- Sc3AuIn2Al3 (P-62m): TM E<sub>f</sub> -0.49 eV per atom
- SnCaTe<sub>2</sub> (R-3m, No. 166): PET-MAD-S 1.6 (machine-learned potential) mean atomic volume 32.7 Å3/atom
- InPd<sub>3</sub> (Pm-3m, No. 221): HSE06 calculated band gap 0.00 eV
- Sn<sub>6</sub>AuNi<sub>5</sub> (R-3, No. 148), ε<sub>biax</sub> = -2.25% in the (0001) plane, all other strains zero: PBEsol (remark: without LO-TO splitting) highest optical phonon frequency at Γ 272 cm^-1
- In2AlGaN3P (Cm): HSE06 E<sub>f</sub> -0.24 eV per atom
- Fe<sub>4</sub>RuTa (F-43m, No. 216): TM density of states within about 0.2 eV of the Fermi energy 1.076 states/eV per atom, electron spin polarization in an energy window around E<sub>F</sub> -23.19 %, highest spin moment of any atom 1.748 μB
- CrW2CN2 (C2), at 5 GPa: PBEsol mean atomic volume 9.4 Å3/atom
- ordered LaOCl<sub>0.5</sub>Br<sub>0.5</sub> (P4mm, No. 99): HSE06 mean atomic volume 20.7 Å3/atom
- BeO (beryllium monoxide) (F-43m, No. 216), (110) biaxial strain, ε = +2%: HSE06+BSE lowest direct exciton binding energy 0.605 eV, optical gap (lowest bright exciton) 8.378 eV, refractive index at 589 nm including excitonic effects 1.827; vs experiment: unstrained BeO (hexagonal, P63mc): refractive index 1.719 (293 K); unstrained BeO (wurtzite, P63mc): exciton binding energy 0.175 eV
- BiGa<sub>2</sub>SbS<sub>4</sub> (P2, No. 3): r2SCAN mean atomic volume 22.2 Å3/atom
- InSe (indium(II) selenide) (Pnnm, No. 58): LDA (remark: doubtful: it relaxed to a cell whose proportions differ from the given one's by over 8%) mean atomic volume 24.8 Å3/atom
- ordered In<sub>0.5</sub>GaAl<sub>0.5</sub>O<sub>3</sub> (R-3, No. 148), (0001) biaxial strain, ε = -0.75%: HSE06 calculated band gap 4.56 eV
- rock-salt gallium monotelluride (Fm-3m, No. 225): LDA mean atomic volume 23.7 Å3/atom; vs experiment: GaTe (C2/m): volume 29.94 Å³/atom (diffraction)
- ordered Cd<sub>0.25</sub>Zn<sub>0.75</sub>Se (Pm, No. 6), lattice fixed to that of MgZn<sub>3</sub>Se<sub>4</sub>: PBEsol lowest optical phonon frequency at Γ (imaginary shown as negative) 35.27 cm^-1
- NaTaF<sub>6</sub> (sodium hexafluorotantalate) (P4<sub>2</sub>/mcm, No. 132): r2SCAN mean atomic volume 13.7 Å3/atom
- Ti2TaNbCu8 (C2/m), +2% biaxial strain in the (010) plane: HLE17 density of states within about 0.4 eV of the Fermi energy 0.533 states/eV per atom
- PtTe5 (Cmmm), at 1.5 GPa: r2SCAN+rVV10 (remark: without LO-TO splitting) highest optical phonon frequency at Γ 164 cm^-1
- ordered Mg<sub>0.25</sub>Zn<sub>0.75</sub>S<sub>0.75</sub>Se<sub>0.25</sub> (Amm2, No. 38): r2SCAN mean atomic volume 21.1 Å3/atom
- TaLi<sub>3</sub>Se<sub>2</sub>Te<sub>2</sub> (Cmm2, No. 35): LAK calculated smallest direct gap 2.754 eV
- C15 NbCo2 (Fd-3m), +3% uniaxial strain along [111]: PBEsol calculated band gap 0.00 eV; vs experiment: unstrained NbCo2 (MgCu2 type, Fd-3m): band gap 0 eV (a metal, no gap)
- ordered Ag<sub>2</sub>ZnSiSe<sub>1.5</sub>S<sub>2.5</sub> (P1, No. 1): r2SCAN mean atomic volume 22.1 Å3/atom
- W4SeS3Te4 (Pm): optB88-vdW E<sub>f</sub> -0.37 eV per atom
- TaFe4Pd (F-43m): rev-vdW-DF2 mean atomic volume 12.5 Å3/atom
- CuAu-ordered GaAlN2 (P-4m2), at 5 GPa: r2SCAN+D3(BJ) calculated band gap 3.61 eV